Computed values

## cubic CdIn2S4
SCAN results
formation energy per atom: -0.78 eV per atom

## A15 Nb3Sn
optB86b-vdW results
formation energy per atom: -0.18 eV per atom
measured: NbSn0.3333 (alloy, Pm-3n): formation enthalpy -21.59 kJ/mol (298 K, Knudsen effusion mass spectrometry at high temperature)

## Ni2NbAl (Fm-3m, #225)
optB86b-vdW results
formation energy per atom: -0.45 eV per atom

## A15 V3Ir (Pm-3n, #223)
HSE06+D3 results
formation energy per atom: -0.62 eV per atom

## La3CuGeSe7 (P63, #173)
DFT (LDA) results
formation energy per atom: -1.42 eV per atom

## wulfenite (PbMoO4)
HSE06+D3 results
remark: D3 may have made this false
formation energy per atom: -1.77 eV per atom
measured: formation enthalpy -249.9 kcal/mol (298 K)

## perovskite KZnF3
vdW-DF3-opt2 results
formation energy per atom: -2.70 eV per atom

## 1T-ZrS2 (P-3m1)
revPBE results
remark: it relaxed far from the starting structure
formation energy per atom: -1.53 eV per atom
measured: formation enthalpy -573 kJ/mol (powder, assessed value from the OECD NEA thermochemical review)

## L12 FeNi3 (Pm-3m, #221)
vdW-DF2 results
formation energy per atom: -0.08 eV per atom

## rock salt LaSe
PBE+D3 results
formation energy per atom: -2.04 eV per atom
measured: formation enthalpy -398.5 kJ/mol, or -2.0651 eV/atom (298 K)

## Hg2SO4 (P2/c, #13)
vdW-DF2 results
formation energy per atom: -0.86 eV per atom
measured: formation enthalpy -740 kJ/mol (298.15 K, CODATA evaluation of measurements)

## YbVO4 (I41/amd, #141)
r2SCAN, corrected for spin-orbit coupling results
formation energy per atom: -3.10 eV per atom